Calculated properties

Formula & Space group & Case & Method & Computed band gap [eV] & expt. \\
\hline
TaWN$_2$ & Amm2, orthorhombic & - & vdW-DF-cx & 0.00 & - \\
GaIn3N4 & P3m1 & - & PBE+SOC & 0.00 & - \\
GaAl$_2$N$_3$ & Cmc2$_1$, orthorhombic & -2.4% (001) biaxial strain, out-of-plane dimension fixed & PBEsol & 3.56 & GaAl2N3 (alloy, P63mc): band gap 4.87 eV (film, optical transmittance and reflectance) \\
Sr$_2$HfSnO$_6$ & Fm$\bar{3}$m, cubic & - & HSE06 & 5.81 & - \\